Calculated properties

ordered WSe1.5Te0.5 (Pmn2_1, No. 31) was studied in PBE+D3(BJ), where its cell volume per atom equals 21.1 A^3/atom.
Sb4OSe4Te (Cm, No. 8) was studied in r2SCAN+rVV10 (remark: doubtful: it includes the strain energy of another functional's geometry), where its heat of formation equals -0.33 eV atom⁻¹.
Within DFT-LDA, 2H-stannic sulfide (P-3m1, No. 164) is found to have a calculated band gap of 1.04 eV. Measurements on it find a band gap of 2.22 eV (CdI2 type, single crystal, 300 K, indirect, allowed transitions, optical absorption).
Within AM05+SOC, rock-salt SrTe (Fm-3m) (+1% uniaxial strain along [111]) is found to have a calculated band gap of 1.48 eV. As measured, unstrained SrTe (Fm-3m) has a smallest direct gap of 3.6 eV (optical spectroscopy).
Within CHGNet 0.3.0 (machine-learned potential), Ti2BiLaO6 (P3m1, No. 156) (under an applied pressure of 2.5 GPa) is found to have a cell volume per atom of 13.2 A^3/atom.
Within PBE+D3(BJ), Cs3BrI2 (C2/m, No. 12) is found to have an electron effective mass of 0.30 m₀.
monostrontium ruthenate (Imma, No. 74) ((001)-plane biaxial strain: -3%) was studied in DFT (PBEsol), where its average DOS within approximately ±0.2 eV of the Fermi level equals 0.538 states/eV per atom, its DOS spin polarization near E_F equals -10.82 %, its largest local spin magnetic moment μ_spin equals 0.855 μ_B, its strain energy equals 20.79 meV per atom and its mean in-plane stress σ_∥ (positive = tensile) equals -9.281 GPa. Experiment gives unstrained SrRuO3 (Pnma) an ordered moment of 1.4 μB (for Ru, neutron powder diffraction).
Within AM05, FeInO3 (R32) is found to have a magnetic moment of 0.00 Bohr magnetons per atom.
Within DFT (PBE), Nb2Ta2CN3 (P3m1, No. 156) ((0001)-plane biaxial strain: +1%) is found to have a lattice parameter along the a axis of 3.036 angstrom, a c-axis length of 11.04 angstrom, a mass per unit volume of 11.35 g/cm³, a mean distance to the closest neighbouring atom of 2.210 angstrom, a minimum distance from Ta to its nearest neighbors of 2.200 angstrom and a longest Ta bond length in the first coordination shell of 2.268 angstrom.
MoNbSe2Te2 (P3m1, No. 156) was studied in rev-vdW-DF2, where its heat of formation equals -0.54 eV atom⁻¹.
Within r2SCAN meta-GGA, cubic germanium(II) selenide is found to have a cell volume per atom of 22.1 A^3/atom. When GeSe (Pnma) is measured, the volume is 22.91 Å³/atom (diffraction).
Within revPBE, In2Ag (R-3m, No. 166) is found to have an average DOS within approximately ±0.2 eV of the Fermi level of 0.400 states/eV per atom and a mean Fermi speed of 10.89 10⁵ m/s.
Within DFT (PBE), VRbBr3 (P6_3/mmc, No. 194) is found to have a mass per unit volume of 3.872 g/cm³, a mean distance to the closest neighbouring atom of 2.872 angstrom, a lattice parameter along the a axis of 7.551 angstrom, a c-axis length of 6.534 angstrom and a mean distance d_avg of the 2 nearest atoms from the Br site of 2.646 angstrom. In experiments on VRbBr3 (P63/mmc), a = 7.408, c = 6.28 Å (diffraction).
C5Si (P3m1, No. 156) ((0001)-plane biaxial strain: +1.5%) was studied in non-SCC DFTB+LJ (tight binding), where its cell volume per atom equals 8.0 A^3/atom.
AlGa2N3 (P3m1, No. 156) (ordered, space group P3m1, 33% unlike pairs) was studied in r2SCAN+D3(BJ) (remark: doubtful: it includes the strain energy of another functional's geometry), where its energy difference ΔE with respect to the P3m1 arrangement having 17% dissimilar-atom pairs equals 0.536 meV per atom.
Within DFT (PBE), Al4Ga3ScN8 (Pm, No. 6) (remark: doubtful: it includes the strain energy of another functional's geometry) is found to have a heat of formation of -1.18 eV atom⁻¹.
4H-carborundum ((0001)-plane biaxial strain: +1.5%) was studied in DFT (PBE), where its electron effective mass equals 0.35 m₀. Experiment gives unstrained SiC (4H, P63mc) an electron mass of 0.36 m_e (300 K).
Within DFT-LDA, Al2CuMn (P4/mmm, No. 123) is found to have a cell volume per atom of 12.3 A^3/atom.
Within PET-OMat-S (machine-learned potential), InGaAsSb (P3m1) is found to have a cell volume per atom of 30.0 A^3/atom.
Within DFT (PBEsol), rhombohedral germanium(II) telluride ((0001)-plane biaxial strain: +1%) is found to have a lattice parameter along the a axis of 4.197 angstrom, a c-axis length of 10.33 angstrom, a mass per unit volume of 6.328 g/cm³, a mean distance to the closest neighbouring atom of 2.846 angstrom, a minimum distance from Te to its nearest neighbors of 2.846 angstrom and a longest Te bond length in the first coordination shell of 3.111 angstrom. Experiment gives unstrained GeTe (rhombohedral, R3m) a = 4.17, c = 10.71 Å. Experiment gives unstrained GeTe (rhombohedral, low-temperature, R3m) a density of 6.2 g/cm³ (experimental density).
TlTi5Se8 (C2/m) (at 3 GPa) was studied in PW91, where its calculated band gap equals 0.00 eV.
Within DFT (PBE), GaAl2PAs2 (Immm, No. 71) (under an applied pressure of 2 GPa) is found to have an average DOS within approximately ±0.2 eV of the Fermi level of 0.386 states/eV per atom.
Within DFT (PBEsol), InGaBN3 (P3m1, No. 156) is found to have a cell volume per atom of 10.8 A^3/atom.
c-boron monophosphide was studied in DFT (PBE) (remark: without LO-TO splitting), where its top zone-centre optical mode equals 800 1/cm. Experiment gives it a highest zone-centre phonon of 794 cm⁻¹ (zinc blende, 300 K, Raman scattering).